Within GFN1-xTB (tight binding), Co1 Ni2 Pt1 Si4 (space group Pm, no. 6) (-0.8% [100] uniaxial strain) (remark: doubtful: it relaxed to a cell whose proportions differ from the given one's by over 8%) is found to have an energy relative to the unstrained structure of 0.332 meV atom⁻¹ and a σ (uniaxial, tension positive) of -0.818 GPa.
Within PBE+D3(BJ), Pt3 Se4 Te2 (space group P-3m1, no. 164) (P-3m1 atomic arrangement with 33% mixed pairs) is found to have a density of 10.12 g/cm³, a ⟨d$_{NN}$⟩ of 2.589 Å, an a-axis length of 3.873 Å and a cell parameter along the c axis of 14.60 Å.
Within r2SCAN+rVV10, Cu2 N1 Ni2 (space group P4/mmm, no. 123) (-0.8% [110] uniaxial strain) is found to have a magnetic moment per atom of 0.14 μB/atom.
Within PBE+D3(BJ), Ge4SSe7 (space group Pm) is found to have a formation energy of -0.17 eV atom⁻¹.
Bi2 Fe1 O6 Ru1 (space group R3, no. 146) ((0001) in-plane biaxial strain of -2.4%) was studied in PBEsol, where its strain perpendicular to the (0001) plane equals 4.754 %.
Within LDA, RuO4 (space group P-43n) (at 1 GPa) is found to have a computed band gap of 2.27 eV.
Within PET-OMat-S (machine-learned potential), Co3 Fe2 Pd3 (space group P4mm, no. 99) is found to have a bulk modulus B$_0$ of 133 GPa.
Within PBE, ordered Zr$_{0.5}$Ti$_{0.5}$Si$_2$ (space group F222, no. 22) ((001) in-plane biaxial strain of +1.6%) is found to have a volume per atom of 15.9 A^3/atom.
Within PBE+D3, ordered Sr$_{0.5}$Ca$_{0.5}$O (space group P-6m2, no. 187) (+1% [1-100] uniaxial strain) is found to have a harmonic mean of the directional hole effective masses of 0.796 m0, an energy relative to the unstrained structure of 0.670 meV atom⁻¹ and a σ (uniaxial, tension positive) of 1.362 GPa.
Within PBEsol, GeSi6 (space group R3m) (+2% biaxial strain in the (0001) plane, other dimensions held) is found to have a computed smallest direct gap of 0.860 eV.
Within PBEsol, Mn1 O8 Sn1 Ta2 (space group C2/m, no. 12) (+2.4% biaxial strain in (100), no Poisson relaxation) is found to have a ⟨d$_{NN}$⟩ of 1.881 Å, a minimum distance from Sn to its nearest neighbors of 2.030 Å and a d$_{max}$ from Sn to its first coordination shell of 2.097 Å.
Within rSCAN, Heusler MnNi$_2$Si is found to have a magnetic moment per atom of 1.05 μB/atom.
Within PBE+D3(BJ), ordered Hf$_{0.75}$Zr$_{0.25}$S$_2$ (space group P2/m, no. 10) (same cell size and shape as Hf$_3$TiS$_8$) is found to have a harmonic mean of the directional hole effective masses of 0.545 m0.
Within PET-MAD-S 1.6+D3(BJ) (machine-learned potential), zinc selenide (space group P4/nmm, no. 129) ((001) in-plane biaxial strain of -3%) is found to have a volume per atom of 21.7 A^3/atom. As measured, unstrained ZnSe (F-43m) has a volume of 22.76 Å³/atom (diffraction).
Within PBE, α-calcium (at 1 gigapascals) is found to have a D(E) averaged from about 0.2 eV below to about 0.2 eV above E$_F$ of 1.279 states/eV per atom, an average band velocity magnitude at E$_F$ of 3.673 10⁵ m/s, a Drude plasma energy ħω_p averaged over directions of 4.097 eV and a (ρλ)_avg over directions of 12.03 10⁻¹⁶ Ω m².
Within PBE, Co1 Ni1 V6 (space group Pm-3, no. 200) is found to have a computed band gap of 0.00 eV.